DFT results

Calculations on Ti2TaNbRu4 (space group P4/mmm) with DFT-PBEsol (remark: without LO-TO splitting) yield a highest phonon wavenumber at q = 0 (without LO–TO splitting) of 250 cm⁻¹.

With DFT-PBEsol, we obtain for B2 CoAl (space group Pm-3m) (remark: without LO-TO splitting) a highest phonon wavenumber at q = 0 (without LO–TO splitting) of 342 cm⁻¹.

With PET-OMAD-S (machine-learned potential), we obtain for CaMg2AsBi (space group P3m1) (remark: without LO-TO splitting) a highest phonon wavenumber at q = 0 (without LO–TO splitting) of 253 cm⁻¹.

With MACE-MPA-0 (machine-learned potential), we obtain for Sr2ZrRuO6 (space group P4/mmm) (remark: without LO-TO splitting) a highest phonon wavenumber at q = 0 (without LO–TO splitting) of 713 cm⁻¹.

With SevenNet-l3i5 (machine-learned potential), we obtain for TiPt (space group Pm-3m) (constrained to the TiFe lattice) (remark: without LO-TO splitting) a highest phonon wavenumber at q = 0 (without LO–TO splitting) of 244 cm⁻¹.

Calculations on Ge3As4 (space group I-43d) (+0.8% isotropic strain within the (001) plane) with DFT-r2SCAN (remark: without LO-TO splitting) yield a highest phonon wavenumber at q = 0 (without LO–TO splitting) of 266 cm⁻¹.

Calculations on Ba2PbTiO6 (space group Fm-3m) with DFT-PBE (remark: without LO-TO splitting) yield a highest phonon wavenumber at q = 0 (without LO–TO splitting) of 694 cm⁻¹.

Calculations on wurtzite ZnS (space group P63mc) (+3.6% shear strain between [11-20] and [1-100]) with PET-OMat-S (machine-learned potential) (remark: without LO-TO splitting) yield a highest phonon wavenumber at q = 0 (without LO–TO splitting) of 321 cm⁻¹. In experiments on unstrained ZnS (F-43m), the highest zone-centre phonon is 278 cm⁻¹ (at 16 K, by Raman scattering).

With SevenNet-0 (machine-learned potential), we obtain for Ag2H (space group P-3m1) (remark: without LO-TO splitting) a highest phonon wavenumber at q = 0 (without LO–TO splitting) of 145 cm⁻¹.

With DFT-r2SCAN, we obtain for Heusler AuAgZn2 (remark: without LO-TO splitting) a highest phonon wavenumber at q = 0 (without LO–TO splitting) of 149 cm⁻¹.

Calculations on a two-dimensional crystal of ordered GaTe0.5Se0.5 with revPBE (remark: without LO-TO splitting) yield a highest phonon wavenumber at q = 0 (without LO–TO splitting) of 273 cm⁻¹.

Calculations on KYZn6P5 (space group I4mm) with SevenNet-0 (machine-learned potential) (remark: without LO-TO splitting) yield a highest phonon wavenumber at q = 0 (without LO–TO splitting) of 307 cm⁻¹.

Calculations on K2BiNbO6 (space group Fm-3m) with DFT-PBE (remark: without LO-TO splitting) yield a highest phonon wavenumber at q = 0 (without LO–TO splitting) of 710 cm⁻¹.

With Stillinger-Weber (force field), we obtain for CdZnSe2 (space group P-4m2) (remark: without LO-TO splitting) a highest phonon wavenumber at q = 0 (without LO–TO splitting) of 315 cm⁻¹.

With MACE-MPA-0 (machine-learned potential), we obtain for Li2Zn2GaSb (space group R3m) (remark: without LO-TO splitting) a highest phonon wavenumber at q = 0 (without LO–TO splitting) of 300 cm⁻¹.

Calculations on elemental silicon (Si) (space group C2/m) (+1.6% isotropic strain within the (001) plane) with DFT-r2SCAN (remark: without LO-TO splitting) yield a highest phonon wavenumber at q = 0 (without LO–TO splitting) of 535 cm⁻¹. Experimentally, unstrained Si (Fd-3m) has a highest zone-centre phonon of 520 cm⁻¹ (Raman scattering).

With DFT-r2SCAN, we obtain for PbSi2Ge3 (space group I-4m2) (remark: without LO-TO splitting) a highest phonon wavenumber at q = 0 (without LO–TO splitting) of 379 cm⁻¹.

With RPBE, we obtain for half-Heusler ScAuSn (space group F-43m) (+1.5% uniaxial strain along [001]) (remark: without LO-TO splitting) a highest phonon wavenumber at q = 0 (without LO–TO splitting) of 190 cm⁻¹.

With MACE-MPA-0 (machine-learned potential), we obtain for CaFe2Se4 (space group I4_1/amd) (remark: doubtful: it relaxed to a cell whose proportions differ from the given one's by over 8%; without LO-TO splitting) a highest phonon wavenumber at q = 0 (without LO–TO splitting) of 233 cm⁻¹.

Calculations on CsY2CAs (space group P4mm) with DFT-PBE (remark: without LO-TO splitting) yield a highest phonon wavenumber at q = 0 (without LO–TO splitting) of 349 cm⁻¹.

Calculations on Ga2AlP3 (space group I-4m2) (-0.75% isotropic strain within the (001) plane) with DFT-PBEsol (remark: without LO-TO splitting) yield a highest phonon wavenumber at q = 0 (without LO–TO splitting) of 450 cm⁻¹.

With DFT-r2SCAN, we obtain for AlB2-type ScB2 (space group P6/mmm) (-1% uniaxial strain along [1-100]) (remark: without LO-TO splitting) a highest phonon wavenumber at q = 0 (without LO–TO splitting) of 781 cm⁻¹.

Calculations on ordered AlSb0.8As0.2 (space group I-4) with DFT-PBEsol (remark: without LO-TO splitting) yield a highest phonon wavenumber at q = 0 (without LO–TO splitting) of 326 cm⁻¹.

With GFN1-xTB (tight binding), we obtain for ordered AlAs0.875Sb0.125 (space group Pm) (remark: without LO-TO splitting) a highest phonon wavenumber at q = 0 (without LO–TO splitting) of 376 cm⁻¹.